Calculated properties

Within SevenNet-0 (machine-learned potential), Ni2LiSb (space group Fm-3m) is found to have a volume of 13 Å³ per atom.
litharge (lead(II) oxide) ((110) biaxial strain, ε = +1.5%) was studied in optB88-vdW, where its volume equals 21 Å³ per atom. In experiments on unstrained PbO (P4/nmm), the volume is 19.64 Å³/atom (2 K, diffraction).
Within DFT-PBEsol, Al2ZnMgSr (space group Imm2) is found to have a volume of 22 Å³ per atom.
In4TeSe2S (space group Cm) was studied in SevenNet-0+D3(BJ) (machine-learned potential), where its volume equals 30 Å³ per atom.
monoclinic ScOF (space group P21/c) was studied in PET-OMat-S (machine-learned potential), where its volume equals 12 Å³ per atom. In experiments on ScOF (P21/c), the volume is 11.46 Å³/atom (diffraction).
Within PET-OMAD-S (machine-learned potential), AgCuAl2S4 (space group I-42m) is found to have a volume of 19 Å³ per atom.
Within WC, La3SbBiAs (space group C2/c) is found to have a volume of 33 Å³ per atom.
InSc4AlN6 (space group P3m1) was studied in DFT (r2SCAN), where its volume equals 11 Å³ per atom.
CuNiZn (space group Imma) was studied in DFT (r2SCAN), where its volume equals 12 Å³ per atom.
Within PET-OMat-S+D3(BJ) (machine-learned potential), ordered AuIn0.5Al0.5Te2 (space group I-4) is found to have a volume of 31 Å³ per atom.
Al2InAs3 (space group Imm2) was studied in DFT-PBEsol, where its volume equals 25 Å³ per atom.
Within PET-OMAD-S (machine-learned potential), WC-type molybdenum phosphide is found to have a volume of 14 Å³ per atom. Experiment gives it a volume of 14.35 Å³/atom (diffraction).
Within HISS, Ni5Zr (space group Cmmm) (uniaxial [010] strain of +1.6%) is found to have a volume of 12 Å³ per atom.
Within r²SCAN+D3(BJ)-ATM, Bi2Sr3Se6 (space group R-3m) (uniaxial [1-100] strain of -1%) is found to have a volume of 30 Å³ per atom.
Ru2CuAl3 (space group Cmmm) was studied in rev-vdW-DF2, where its volume equals 13 Å³ per atom.
Within DFT-PBEsol, RuTa2 (space group Fmmm) is found to have a volume of 16 Å³ per atom.